First-principles data

Q: What does PET-OMat-S (machine-learned potential) give for Ti5Co11 (P4mm, tetragonal) (biaxial ε_∥ = +1.6%, (100) plane)?
A: The volume is 12.1 Å³ per atom.

Q: What does DFT-PBEsol give for HfN (P6_3/mmc, hexagonal) (at 15 GPa)?
A: The volume is 10.8 Å³ per atom.
Experimentally, HfN (Fm-3m) at ambient pressure has a volume of 11.53 Å³/atom (diffraction).

Task: estimate the DFT-r2SCAN result for PbIn9 (C2, monoclinic).
Answer: volume 27.0 Å³ per atom

Q: What does DFT-PBEsol give for GaAlNAs (P3m1, trigonal)?
A: The volume is 16.1 Å³ per atom.

Q: What does DFT (LDA) give for PtPdNi2Si4 (Pm, monoclinic)?
A: The volume is 13.1 Å³ per atom.

Task: estimate the PET-OMAD-S (machine-learned potential) result for MgZnSi2N4 (P21) (-0.75% biaxial strain in the (001) plane).
Answer: volume 10.4 Å³ per atom

Task: estimate the DFT-r2SCAN result for Rb2CaH4 (I4/mmm, tetragonal) (biaxial ε_∥ = -2%, (110) plane).
Answer: volume 20.6 Å³ per atom
Experiment gives unstrained Rb2CaH4 (I4/mmm) a volume of 21.57 Å³/atom (diffraction).

Q: What does DFT-PBEsol give for NbWAl10 (P312, trigonal)?
A: The volume is 15.6 Å³ per atom.